Computed values

crystal & symmetry & case & functional & volume [Å³/atom] & measured \\
\hline
LaInTe2 & R3m & - & HSE & 38 & - \\
MoSi & P213 & - & TPSS & 14 & - \\
barium azide & Fddd & - & LDA & 16 & - \\
ferroelectric lithium niobate & - & - & HSE & 11 & volume = 10.61 Å³/atom (293 K, diffraction) \\
Ge2SnS2Te & P3m1 & - & r²SCAN & 25 & - \\
chalcopyrite copper aluminum ditelluride & - & - & rVV10 & 29 & - \\
orthorhombic bismuth metasilicate & Cmc21 & -3% uniaxial strain along [100] & GGA-PBEsol & 14 & - \\
Sn2Sb2Te5 & Cm & - & B3LYP & 39 & - \\
CuHg & P-6m2 & - & GGA-PBEsol & 16 & - \\
Zn3MgO4 & I-42m & +0.5% uniaxial strain along [100] & GGA-PBEsol & 12 & - \\
Li9NS3 & Pm-3m & - & r²SCAN & 13 & - \\
Al2Ga2La & Fmmm & - & r²SCAN & 20 & - \\
Ga2InAuBa & Imm2 & - & GGA-PBEsol & 24 & - \\
tetradymite-type Bi2Te2Se & R-3m & - & HSE06+D3(BJ) & 31 & - \\
ZnPb6Te7 & I4/mmm & - & GFN1-xTB (tight binding) & 30 & - \\
Sc4AsP2Te & Cmmm & - & GGA-PBEsol & 20 & - \\
CuPdO2 & R-3m & - & LDA & 11 & - \\
InB3Sb2As2 & Amm2 & -3% biaxial strain in the (001) plane & HSE & 18 & - \\
TiPt4Al & Cmmm & - & PET-MAD-S 1.6 (machine-learned potential) & 15 & - \\
Mg6ZnO7 & R-3m & at 2 GPa & GGA-PBEsol & 9 & - \\
TiHfNS & R3m & - & r²SCAN & 13 & - \\
Rb2K3NaF6 & C2 & - & HSE & 21 & - \\
InPd3 & Pm-3m & - & r²SCAN & 16 & - \\
Ag2MgSiS4 & I-4 & - & HSE & 22 & - \\
Tl3KCs2I6 & Cm & - & MACE-MPA-0 (machine-learned potential) & 51 & - \\
Sc2RhZn & P4/mmm & - & LDA & 17 & - \\
lutetium nickel borocarbide & I4/mmm & +0.5% uniaxial strain along [001] & LDA & 10 & - \\
In2AuPd & P-3m1 & - & HSE & 21 & - \\
IrPdHf2 & Fm-3m & - & GGA-PBEsol & 17 & - \\
SnPb2SSe2 & I4mm & - & HSE & 28 & - \\
TiAg2BaF8 & P2/m & at 8 GPa & LDA & 13 & - \\
M-type lutetium tantalate & C2/c & -1% uniaxial strain along [001] & GGA-PBEsol & 12 & unstrained LuTaO4 (P2/c): volume = 11.92 Å³/atom (diffraction) \\